crystal, symmetry, case, method, result, measured
Li2ZrI6, P-31m, -, r2SCAN+rVV10, formation energy per atom -1.16 eV per atom, -
Mn5O8(OH)2, No. 8, -, r2SCAN+U, magnetic moment per atom 0.18 μB/atom, -
KIF2, No. 123, -, r²SCAN, magnetic moment per atom 0.00 μB/atom, -
K2CuCl3F, Amm2, -, r2SCAN+rVV10, computed smallest direct gap 1.50 eV, -
CaCo3O5, No. 63, -, r2SCAN+U, mean atomic volume 10.3 Å³/atom, -
α-Cs3Sb2Cl9, P-3m1, -, r2SCAN+rVV10, mean atomic volume 32.1 Å³/atom, Cs3Sb2Cl9 (P321): volume = 33.68 Å³/atom (diffraction)
NaMnCrBr6, No. 216, transition: Curie, "r2SCAN+U fit to orders, mean field", mean-field T_C from exchange constants fitted to the energies of magnetic configurations 376 K, -
NiMn2OsO6, No. 1, -, r2SCAN+U, mean atomic volume 10.6 Å³/atom, -